First-principles data

[GGA-PBEsol] Rb3Sc3TeSe5 (space group Cm): bulk modulus = 41 GPa
[GGA-PBEsol] trigonal ordered GeTe1.75Se0.25 (space group P3m1, No. 156): bulk modulus = 56 GPa
[DFT-LDA] L12 TiZn3: bulk modulus = 126 GPa
[GGA-PBEsol] tetragonal Ba2CuAuO4 (space group P4/mmm, No. 123): bulk modulus = 76 GPa
[PET-OMAD-S (machine-learned potential)] trigonal caesium zirconium chloride (space group P-3m1, No. 164): bulk modulus = 13 GPa
[GGA-PBEsol] orthorhombic BeZn4S4Se (space group Imm2, No. 44): bulk modulus = 79 GPa
[r2SCAN+D3(BJ)] monoclinic Hf5InN4 (space group Pm, No. 6): bulk modulus = 182 GPa
[SevenNet-l3i5+D3(BJ) (machine-learned potential)] tetragonal KSr2AsO (space group P4/mmm, No. 123): bulk modulus = 46 GPa
[SevenNet-0 (machine-learned potential)] Au2AgZn (space group C2/m) (remark: doubtful: it relaxed to a cell whose proportions differ from the given one's by over 8%): bulk modulus = 100 GPa
[PET-OMAD-S (machine-learned potential)] monoclinic ordered GeTe0.5Se0.5 (space group Pm, No. 6): bulk modulus = 42 GPa [experiment: GeTe0.5Se0.5 (alloy, R3m): bulk modulus 43 GPa (synchrotron powder XRD in a diamond anvil cell)]
[SevenNet-l3i5 (machine-learned potential)] HfW2C3 (space group P-3m1): bulk modulus = 324 GPa
[PET-MAD-S 1.6 (machine-learned potential)] orthorhombic palladium diarsenide (space group Pnnm, No. 58): bulk modulus = 109 GPa